Calculated properties

Within r2SCAN+rVV10, Sn2Sb2O5 (space group P2/m) is found to have a volume of 16 Å3/atom.
BeMgTe2 (space group P3m1) was studied in r2SCAN+rVV10, where its volume equals 24 Å3/atom.
Within r²SCAN, ZnSiO2 (space group P-3) is found to have a volume of 15 Å3/atom.
CsFeO2 (space group P21) was studied in r2SCAN+U, where its volume equals 20 Å3/atom.
AuFeZnSe3 (space group Cm) was studied in r2SCAN+rVV10, where its volume equals 23 Å3/atom.
Within r2SCAN+rVV10, CrPt3CuS5 (space group P-1) is found to have a volume of 18 Å3/atom.
Bi2CuInO6 (space group P1) was studied in r2SCAN+rVV10, where its volume equals 13 Å3/atom.
Within r²SCAN, Ca3ScAlSb4 (space group C2/m) is found to have a volume of 29 Å3/atom.
Fe3Cr5Ba (space group C2/m) was studied in r²SCAN, where its volume equals 17 Å3/atom.
Ti3Mg2 (space group C2/m) (treated as non-magnetic) was studied in r²SCAN, where its volume equals 19 Å3/atom.
Ca3CSe (space group C2/m) (treated as non-magnetic) was studied in r²SCAN, where its volume equals 29 Å3/atom.
GeO2 (space group C2/m) was studied in r²SCAN, where its volume equals 12 Å3/atom. As measured, GeO2 (P42/mnm) has a volume of 9.20 Å³/atom (diffraction).
Within r2SCAN+U+rVV10, Sn2CoO2F3 (space group P21/c) is found to have a volume of 15 Å3/atom.
Within r2SCAN+rVV10, V2CsSe2 (space group I4/mmm) is found to have a volume of 23 Å3/atom.
Cr4Si3 (space group R-3) (no spin) was studied in r²SCAN, where its volume equals 12 Å3/atom.
AlN2O6F (space group Fdd2) was studied in r2SCAN+rVV10, where its volume equals 12 Å3/atom.
Within r²SCAN, WY3N5 (space group P63mc) (treated as non-magnetic) is found to have a volume of 15 Å3/atom.
RaRhCuH6 (space group P212121) was studied in r²SCAN, where its volume equals 11 Å3/atom.
Within r2SCAN+rVV10, Bi8Te7 (space group C2/m) is found to have a volume of 35 Å3/atom.
Within r2SCAN+rVV10, Co3NiS4 (space group P-3m1) is found to have a volume of 14 Å3/atom.
Zn3O2S (space group P21) was studied in r2SCAN+rVV10, where its volume equals 14 Å3/atom.
LiSi3BO8 (space group P1) was studied in r²SCAN, where its volume equals 11 Å3/atom.
Within r²SCAN, Co4Fe3 (space group C2/m) is found to have a volume of 11 Å3/atom.
Within r²SCAN, In2Al (space group P-3) is found to have a volume of 23 Å3/atom.
PtGeO3 (space group P-1) was studied in r²SCAN, where its volume equals 10 Å3/atom.
Within r²SCAN, Rh2SiB (space group P-3m1) is found to have a volume of 12 Å3/atom.
Within r²SCAN, ZnSi2O5 (space group C2221) is found to have a volume of 13 Å3/atom.
Within r2SCAN+U, Zn3FeO4 (space group P1) is found to have a volume of 12 Å3/atom.
Ga3CuV4 (space group P-4m2) was studied in r²SCAN, where its volume equals 14 Å3/atom.
Within r²SCAN, LuBa2O5 (space group P2/c) is found to have a volume of 17 Å3/atom.
Within r²SCAN, TaBa2O5 (space group Pnma) is found to have a volume of 16 Å3/atom.
Within r²SCAN, AlY3N4 (space group Cmc21) is found to have a volume of 14 Å3/atom.